Calculated properties

Within r2SCAN+D3(BJ), Ga2S3 (R-3m) (at 4.5 GPa) is found to have a volume of 17 Å³ per atom. Experimentally, Ga2S3 (Cc) at ambient pressure has a volume of 21.34 Å³/atom (294 K, diffraction).

Within BEEF-vdW, Ta5Rh (Cmmm, No. 65) (+3% uniaxial strain along [100]) is found to have a volume of 18 Å³ per atom.

fluorite calcium fluoride (-1% uniaxial strain along [111]) was studied in r2SCAN, where its volume equals 13 Å³ per atom. Experimentally, unstrained CaF2 (Fm-3m) has a volume of 13.59 Å³/atom (diffraction).

Within r2SCAN+D3(BJ), Ti2Sn3S2Se8 (P3m1, No. 156) is found to have a formation energy of -0.8 eV per atom.

CdZn5SSe5 (P3m1, No. 156) (-2.4% uniaxial strain along [11-20]) was studied in MACE-MPA-0 (machine-learned potential), where its energy relative to the unstrained cell equals 2.982 meV/atom and its uniaxial stress, positive in tension equals -1.661 GPa.

Within MS1, HfSn2Te6 (C2/m) (remark: doubtful) is found to have a density of states within about 0.2 eV of the Fermi level of 0.477 states/eV per atom.

MgAsP (Pna2_1, No. 33) was studied in WC, where its mean electron effective mass equals 0.47 electron masses.

Within PBEsol, RuCrAs2 (Pmc21) is found to have a formation energy of -0.2 eV per atom.

Within PBEsol, TaZrInAl (P4mm) (remark: without LO-TO splitting) is found to have a highest zone-center phonon frequency of 328 cm⁻¹.

Within vdW-DF3-opt2, Ca2Ir4ZnSi3 (P-4m2) (remark: doubtful: it includes the strain energy of another functional's geometry) is found to have a formation energy of -0.8 eV per atom.

Within TPSS, B2 cesium bromide (-2.4% biaxial strain in the (110) plane) (remark: doubtful) is found to have a hole mass (harmonic mean over directions) of 1.274 m_e.

Within WC, KHSe (P2_1/m, No. 11) is found to have a calculated band gap of 2.6 eV.